Calculated properties

- InAgPdFe in F-43m, cubic: r2SCAN meta-GGA total DOS at the Fermi energy 0.487 states/eV per atom, average electron speed at the Fermi level 5.241 10⁵ m/s, spin polarisation of the electronic states near the Fermi level -41.82 %, largest atomic spin magnetic moment 3.312 μB
- Hg2PI in P3m1: DFT (PBEsol) density of states N(E) averaged over approximately EF ± 0.2 eV 0.291 states/eV per atom, average electron speed at the Fermi level 6.422 10⁵ m/s
- SnTiS4, isolated sheet, same cell size and shape as ZrSnS4: WC ionization energy 6.61 eV
- NaSi in C2/c, monoclinic, (001) biaxial strain, ε = +1.6%: HSE06@PBE computed minimum direct energy gap 1.781 eV
- Ga3Al3Sb5P in P3m1: DFT (PBEsol) cell volume per atom 27.8 Å³ per atom
- Zr2Hf5C7 in I4/mmm, tetragonal, (001) biaxial strain, ε = -3%: PET-OMAD-S (machine-learned potential) E_strain 42.88 meV per atom, half-trace of the in-plane stress tensor (compression negative) -20.34 GPa
- GeSiO4 in Cmmm, +2.4% biaxial strain in the (001) plane, other dimensions held: GW (G₀W₀@LDA) computed VBM–CBM gap 4.83 eV
- Y2ScInN4 in R3m, -1.5% biaxial strain in the (0001) plane: DFT (PBE) lattice strain Δd/d0 of the (0001) planes 0.777 %
- ordered YSc0.75Ga0.25N2 in P2/m, monoclinic: DFT (PBEsol) average nearest-neighbor distance at the 6-coordinate Ga site 2.274 Å
- Sr2ZrNbO6 in P4/m: DFT (PBEsol) density of states N(E) averaged over approximately EF ± 0.2 eV 0.252 states/eV per atom
- Al2GaSb3 in P3m1, trigonal, uniaxially strained by +1.2% along [0001]: PET-OMAD-S (machine-learned potential) lowest zone-center optical phonon frequency (negative if imaginary) 43.80 1/cm
- Na2LiSc3S6 in P2/m, at 20 GPa: HSE06 hybrid DFT computed VBM–CBM gap 0.30 eV
- perovskite CdCsF3, (111) biaxial strain, ε = +2%: DFT (PBE) cell parameter a 4.592 Å, crystal density 5.191 g/cc, average distance from each atom to its closest neighbor 2.478 Å, smallest first-neighbour distance of cadmium 2.296 Å, longest Cd bond length in the first coordination shell 2.296 Å, lattice strain Δd/d0 of the (111) planes -1.886 % [expt.: unstrained CdCsF3 (Pm-3m): a = 4.47 Å; unstrained CdCsF3 (perovskite (cubic), Pm-3m): density = 5.639 g/cm³ (298 K, X-ray)]
- Al2SbCl in P-6m2, hexagonal: PET-MAD-S 1.6 (machine-learned potential) (remark: doubtful: it includes the strain energy of another functional's geometry) formation energy from the elements -0.04 eV atom⁻¹
- NbWAs2P2 in Cm, -3% uniaxial strain along [001]: r2SCAN meta-GGA longest Nb bond length in the first coordination shell 3.368 Å, mean strain normal to the load axis 1.007 %
- Mo3TaS8 in Imm2, orthorhombic: GFN1-xTB (tight binding) (remark: doubtful: it relaxed to a cell whose proportions differ from the given one's by over 8%; without LO-TO splitting) top zone-centre optical mode 408 1/cm